When tetragonal LiSSb [P4/nmm] is calculated with DFT-r2SCAN, the net magnetization is 0.0 μB/atom. We ran r²SCAN+rVV10 on orthorhombic Bi2IInSe4 [Cmcm] and found that its theoretical density is 6.84 g/cm³, its decomposition energy ΔE_d (compound minus competing phases) is 8 meV/atom and its cohesive energy (E_coh) is 3.03 eV/atom. We ran DFT-r2SCAN on the (10-1) surface of ZrCrMn [Pm] and found that its surface formation energy is 2.0 J/m^2. When cubic AlCo2V [Fm-3m] is calculated with DFT-r2SCAN, the maximum atomic magnetic moment μ_max is 1.12 Bohr magnetons, the magnetic polarization J is 0.50 T, the absolute value of the spin polarization at E_F is 100 % and the energy advantage of parallel spin alignment over the best alternative arrangement is 99 meV per magnetic atom. When AlCo2V (Fm-3m) is measured, the ordered moment is 0.92 μB (for Co) and the saturation moment per atom is 0.412 μB (L2_1/B2, partial B2 disorder). We ran DFT-r2SCAN on tetragonal Br3K5O2Rb2 [I4/mmm] and found that its net magnetization is 0.0 μB/atom. When triclinic CuNiSe2 [P-1] is calculated with DFT-r2SCAN, the shear modulus is 29 GPa and the Young's modulus of elasticity is 76 GPa. We ran DFT-r2SCAN on the (210) surface plane of tetragonal CMgTh [P4/nmm] and found that its WF is 2.9 eV. We ran DFT-r2SCAN on cubic Mn [I-43m] and found that its formation energy per atom is 0.1 eV/atom. Experiment gives Mn (β, P4332) a formation enthalpy of 2 kJ/mol (298 K).